Calculated properties

MoPt₂Au₂ (P3̄m1), uniaxially strained by +2% along [11̄00] / MACE-MPA-0 (machine-learned potential) / energy relative to the unstrained structure 2.956 meV/atom / uniaxial stress (+ tensile, − compressive) 2.824 GPa
Pb7Sn3 (C2/m), -2% biaxial strain in the (001) plane / PBEsol (remark: doubtful) / energy relative to the unstrained structure 5.299 meV/atom
ZrTi₂Pt₃Si₃ (P3m1) / PBEsol / K0 174 GPa
tetragonal zirconium dioxide / r²SCAN (remark: doubtful) / phonon thermal conductivity κph in the plane normal to c at 300 K 5.956 W/(m K) [measured: thermal conductivity 2.5 W/(m K) (tetragonal, ceramic, 293 K, Y2O3-stabilised (Y-TZP))]
CaZrP₂O₈ (P3̄m1) / PBEsol / arithmetic mean of the Voigt and Reuss shear moduli 45.42 GPa / E_VRH 115.8 GPa / second-order elastic constant C11 186.5 GPa / second-order elastic constant C12 88.99 GPa / second-order elastic constant C13 37.42 GPa
HfRh₄Zn₂Si (P4/mmm) / PET-MAD-S 1.6 (machine-learned potential) / second-order elastic constant C44 97.81 GPa / Poisson's ratio (Voigt–Reuss–Hill average) 0.329 / longitudinal sound velocity vl (polycrystalline) 5.251 km s⁻¹ / polycrystalline transverse sound velocity 2.651 km s⁻¹ / θD from elastic constants 367.2 K
WRu2Ge (P4/mmm) / PBEsol / calculated E_gap 0.00 eV
Cu₂GaAlTe₂Se₂ (C2) / PBEsol / K0 63 GPa
Mn2CoGa (F-43m) / PBEsol (remark: doubtful) / net spin moment 0.51 μB/atom [measured: saturation moment per atom 0.5125 μB (polycrystal, 5 K, SQUID VSM magnetisation)]
Zr2TiCu2In3 (Amm2) / HSE03 / calculated E_gap 0.00 eV
Cr₄Ru (I4/m), -2% isotropic strain within the (001) plane / PBEsol (remark: without LO-TO splitting) / top zone-centre optical mode 331 cm^-1
Nb₁₀SnPb (C2/m), uniaxially strained by -2.25% along [100] / r2SCAN+SOC / V/N 18.5 Å³ per atom
Au₂InSn₇ (P1) / PBEsol / K0 62 GPa
Ti₂SSe₃ (P3̄m1) / PET-MAD-S 1.6 (machine-learned potential) (remark: doubtful: it includes the strain energy of another functional's geometry) / E_form -1.36 eV/atom
Cs₂SnBrCl₃I₂ (Fmm2) / r²SCAN / mean Cl NN distance 2.478 Å
CuInSiTe₄ (I4̄) / AM05 / V/N 31.5 Å³ per atom
ScGaN2 (Cm) / r²SCAN / E_form -1.22 eV/atom
Sc₂InN₃ (Immm), P = 15 GPa / HSE06 / V/N 11.0 Å³ per atom
Ta₂Mo₃ (I4/mmm) / EAM (force field) / K0 228 GPa
Mg₂SnSe₄ (I4̄2m) / r²SCAN / V/N 29.0 Å³ per atom
Ru₃WO₈ (Immm) / vdW-DF2 (remark: doubtful: it includes the strain energy of another functional's geometry) / E_form -1.67 eV/atom
rhombohedral perovskite potassium niobium oxide, +2% isotropic strain within the (0001) plane / PBEsol (remark: without LO-TO splitting) / top zone-centre optical mode 558 cm^-1 [measured: unstrained KNbO3 (R3m): highest zone-centre phonon 600 cm⁻¹ (A1(TO) frequency)]
Au₂N₂C₂SO (Pm), +1% isotropic strain within the (001) plane / r2SCAN+D3(BJ) / lowest zone-center optical phonon frequency (negative if imaginary) 38.13 cm^-1
TaCu₂Al (Fm3̄m) / RPA@r2SCAN / E_form 0.00 eV/atom
Al6SbAs5 (Cm) / HSE06 / calculated smallest direct gap 0.779 eV / directionally averaged hole effective mass (harmonic mean) 0.224 m_0
PdZn3 (I4/mmm) / PBEsol / phonon-limited basal-plane resistivity at 300 K 7.541 micro-ohm cm / c-axis electron-phonon resistivity at 300 K 12.55 micro-ohm cm / total EPC strength λ 0.325 / mean free path le of conduction electrons at 300 K 13.74 nm
BeIn₂SiN₄ (I4̄2m) / LMBJ / effective mass of electrons 0.27 m_0
NbCoGe (F-43m) / PBEsol / static dielectric constant ε0 33.4
AlInGa₄P₂As₄ (C222) / HSE06 / D_calc 4.731 g/cm^3 / average distance from each atom to its closest neighbor 2.437 Å / lattice parameter along the a axis 5.672 Å / lattice parameter b 17.07 Å / lattice parameter c 5.671 Å / average distance d_avg from In to the 4 nearest atoms 2.593 Å
LaIr (P63/mmc) / PET-OMat-S (machine-learned potential) / E_form -0.74 eV/atom
ScPtCuZn (I4̄m2), at the lattice parameters of ScPtPdZn / PBEsol / lowest zone-center optical phonon frequency (negative if imaginary) 101.2 cm^-1
cubic distrontium silicide (Fm3̄m) / RPA@r2SCAN / E_form -0.43 eV/atom [measured: Sr2Si (Pnma): formation enthalpy -119.1 kJ/mol (powder, 298 K, Knudsen effusion mass spectrometry and weight loss)]